DFT results

AsCs2Se6U (P-3m1) by r²SCAN+rVV10 → atomic volume 31.2 A^3/atom
Ga4LaMg2 (Immm) by r²SCAN → atomic volume 21.9 A^3/atom
Mo8TaTi3 (Immm) by r²SCAN → atomic volume 15.9 A^3/atom
Ag2BaCl8Os (P-1) by r²SCAN+rVV10 → atomic volume 24.5 A^3/atom
Cu5GaSc6 (Cmmm) by r²SCAN → atomic volume 17.3 A^3/atom
CuLaPd (C2/m) by r²SCAN → atomic volume 21.0 A^3/atom
Al2NbZr (P4/mmm) by r²SCAN → atomic volume 17.9 A^3/atom
Y3FeSe (P21/m) by r²SCAN → atomic volume 25.0 A^3/atom
OPbZr3 (Cmcm) by r²SCAN → atomic volume 18.7 A^3/atom
RuSc3Te2Zr3 (P-62m) by r²SCAN → atomic volume 22.0 A^3/atom
Al13Fe2 (P-1) by r²SCAN → atomic volume 14.9 A^3/atom
Nb4Rh (R-3m) by r²SCAN → atomic volume 17.1 A^3/atom
C8H16Au2N8Pt (P-1) by r²SCAN+rVV10 → atomic volume 10.3 A^3/atom [experiment: volume 10.82 Å³/atom (90 K, diffraction)]
CuPd2Sb (Fm-3m) by r²SCAN → atomic volume 15.7 A^3/atom
MnO4Rb2 (Pnma) by r²SCAN+U → atomic volume 18.4 A^3/atom
Sr2Au4ZnSn3 (P-4m2) by r²SCAN → atomic volume 24.1 A^3/atom